Computed values

When hexagonal-diamond Ge is calculated with DFT (PBEsol) (remark: doubtful: the k-mesh, or the interpolation on it, may be too coarse; without LO-TO splitting), the ω_max(Γ) is 293 cm⁻¹. Experiment gives it a highest zone-centre phonon of 299 cm⁻¹ (4-layer polytype, powder, Raman).

We ran DFT (PBE) on tetragonal Y2Al5In (I4/mmm) and found that its bulk modulus K is 71 GPa.

When InGaAl2N4 (P-42m) (+1.5% biaxial strain in the (100) plane) is calculated with DFT-LDA, the atomic volume is 11.7 Å3/atom.

When Sr5Zn4Al (P4/mmm) is calculated with DFT (r2SCAN) (remark: doubtful: it includes the strain energy of another functional's geometry), the ΔEf is -0.15 eV atom⁻¹.

We ran MACE-MPA-0 (machine-learned potential) on tetragonal Pb2ZrHfO6 (P4mm) and found that its frequency of the lowest Γ-point optical mode (negative values denote imaginary frequencies) is -58.54 cm⁻¹.

We ran PBE+D3(BJ) on trigonal SnSSe (P3m1) (+2.4% strain along the [1-100] axis, no transverse cell relaxation) and found that its E_strained − E_unstrained is 4.545 meV atom⁻¹ and its uniaxial stress (+ tensile, − compressive) is 2.521 GPa.

We ran DFT (PBE) on monoclinic Sn4GeSi3 (Pm) and found that its ΔEf is 0.15 eV atom⁻¹.

We ran DFT (PBEsol) on maricite NaMnPO4 (biaxial ε∥ = -0.5%, (100) plane) (remark: not the ground state) and found that its atomic volume is 11.7 Å3/atom. Measurements on unstrained NaMnPO4 (Pnma) find a volume of 11.46 Å³/atom (diffraction).

We ran PBE+D3 on CdZnS2 (P-4m2) (at 1.5 GPa) and found that its electron band mass is 0.15 mₑ.

We ran LAK on half-Heusler TiCoSb and found that its atomic volume is 17.3 Å3/atom.

We ran DFT (r2SCAN) on MgNiO2 (R-3m) and found that its largest local spin magnetic moment μ_spin is 1.642 μB.

When trigonal NaCuCl2 (P3m1) is calculated with PBEsol0, the calculated bandgap is 3.45 eV.

We ran r²SCAN+rVV10 on tetragonal CrReO6 (P4mm) and found that its density of states N(E) averaged over approximately EF ± 0.2 eV is 0.362 states/eV per atom.

We ran r²SCAN+D3(BJ)-ATM on orthorhombic NaLiGa2Se4 (C222_1) (uniaxial strain ∥ [010]: +0.5%) and found that its electron band mass is 0.29 mₑ.

We ran DFT (r2SCAN) on monoclinic CoPdNi2Si8 (Cm) ((001) in-plane biaxial strain of +1.6%, no out-of-plane cell relaxation) and found that its density of states N(E) averaged over approximately EF ± 0.4 eV is 0.205 states/eV per atom, its E_strained − E_unstrained is 7.292 meV atom⁻¹ and its mean in-plane stress (negative in compression) is 5.376 GPa.

When InGaSe2 (P-6m2) is calculated with PBE+D3, the calculated bandgap is 0.30 eV.

We ran PET-OMat-S (machine-learned potential) on SrRuO3 (Pnma) (-1.2% biaxial strain in the (100) plane) and found that its E_strained − E_unstrained is 2.768 meV atom⁻¹ and its mean in-plane stress (negative in compression) is -3.053 GPa.

We ran GFN1-xTB (tight binding) on trigonal Nb2SSe3 (P3m1) (remark: without LO-TO splitting) and found that its ω_max(Γ) is 319 cm⁻¹.

We ran EAM (force field) on tetragonal Fe5Co4Pd (P4/m) (uniaxial strain ∥ [110]: -1.6%) and found that its atomic volume is 11.6 Å3/atom.

When trigonal ScInN2 (P3m1) is calculated with GW (G0W0@PBE), the calculated Eg (direct) is 2.212 eV.

We ran HSE06@PBE on hexagonal In2SeS (P-6m2) and found that its calculated Eg (direct) is 1.089 eV.

When cotunnite-type CaH2 is calculated with hybrid DFT (HSE06), the calculated Eg (direct) is 4.915 eV.

We ran DFT (PBE) on orthorhombic CoAgInSb (Pmn2_1) and found that its atomic volume is 20.4 Å3/atom.

We ran SCAN on tetragonal AlB3N4 (P-4m2) (biaxial ε∥ = +3%, (110) plane) and found that its atomic volume is 7.2 Å3/atom.